Within HSE, tetragonal PbSnTi2O6 (lead tin titanium oxide) (P4/mmm) is found to have a calculated smallest direct gap of 2.075 eV.

Within HSE06@PBE, hexagonal Na2Se (sodium selenide) (P6_3/mmc) (on the lattice of Na2S) is found to have a calculated band gap of 2.35 eV.

rhombohedral Cl1 Cs1 O3 (R3m) (on the lattice of RbO3Cl) was studied in GGA-PBEsol, where its elastic constant C33 equals 22.26 GPa, its elastic constant C44 equals 12.01 GPa, its Poisson's ratio (Hill average) equals 0.310, its longitudinal speed of sound in a polycrystal equals 3.212 km/s, its transverse speed of sound in a polycrystal equals 1.685 km/s and its elastic Debye temperature equals 215.8 K.

Within MACE-MPA-0 (machine-learned potential), trigonal Sn2Pb3Si3 (tin lead silicide) (P3m1) is found to have an elastic constant C44 of 9.59 GPa.

trigonal Se2 Ta1 Te2 W1 (P3m1) was studied in r2SCAN+D3(BJ), where its volume equals 23.8 Å³/atom.

Within HSE, orthorhombic ordered Hf0.5Zr0.5Sn0.5Si0.5O4 (Pmmm) is found to have a calculated band gap of 3.42 eV.

cubic Pd-Ni-Au-Zn compound PdNiAuZn (F-43m) was studied in GGA-PBEsol (remark: doubtful), where its density of states within about 0.2 eV of the Fermi level equals 0.555 states/eV per atom.

Within GFN1-xTB (tight binding), 3R-MoS2 (R3m) (+0.75% shear strain between [0001] and [11-20]) (remark: doubtful: it relaxed to a cell whose proportions differ from the given one's by over 8%) is found to have a hole mass (harmonic mean over directions) of 0.991 m_e, an energy relative to the unstrained cell of 0.031 meV/atom and a shear stress of 0.070 GPa. Experimentally, unstrained MoS2 (2H, P63/mmc) has a hole mass of 0.8 m_e (in the basal plane, 20 K, ARPES).

trigonal Cu2ZrP2 (copper zirconium phosphide) (P-3m1) (-2.4% uniaxial strain along [0001]) was studied in DFT-LDA, where its volume equals 14.6 Å³/atom.

tetragonal Ti-Nb-Ru compound Ti2NbRu3 (P4/mmm) was studied in BLYP (remark: doubtful: it includes the strain energy of another functional's geometry), where its formation energy equals -0.54 eV/atom.

Within AM05, orthorhombic CdP (cadmium phosphide) (Pbca) is found to have a calculated smallest direct gap of 0.698 eV.

monoclinic N2 O1 Si1 Ti1 (Cc) was studied in HSE06+D3(BJ)-ATM, where its calculated band gap equals 3.81 eV.